Calculated properties

HISS gives TiVN in P4/mmm a theoretical energy gap of 0.00 eV.
HISS predicts that YPdGa2Al4 in P4/mmm has a theoretical energy gap of 0.00 eV.
DFT-HSE06 gives CuPS3 in P42/mnm (+3.6% [001] uniaxial strain) a theoretical energy gap of 2.22 eV. As measured, unstrained CuPS3 (P42/mnm) has a band gap of 2.2 eV (298 K, UV-vis diffuse reflectance).
DFT-HSE06 predicts that Pd2PtAg in P4/mmm has a theoretical energy gap of 0.00 eV.
DFT-HSE06 predicts that Li2TlAsO4 in I-42m has a theoretical energy gap of 3.98 eV.
HSE12s predicts that RuN2 in Pnnm has a theoretical energy gap of 0.00 eV.
AM05 predicts that ordered Ga0.5Al0.5N in P4/mmm (+3% [100] uniaxial strain) has a theoretical energy gap of 1.01 eV.
BLYP predicts that molybdenum dinitride in P63/mmc (at 20 gigapascals) has a theoretical energy gap of 1.07 eV.
DFT (LDA) predicts that InAl2P2Bi in P3m1 (on the lattice of InAl2P2Sb) has a theoretical energy gap of 0.00 eV.
DFT-HSE06 gives Ir4Mg4AlB in C2/m a theoretical energy gap of 0.00 eV.
DFT-HSE06 gives RbScSnBr6 in P312 a theoretical energy gap of 3.68 eV.
DFT-HSE06 gives ordered Co2Ge0.5Si0.5 in P4/mmm (at the lattice parameters of Pt4GeSi) (remark: doubtful: the cell isn't fully relaxed) a theoretical energy gap of 0.00 eV.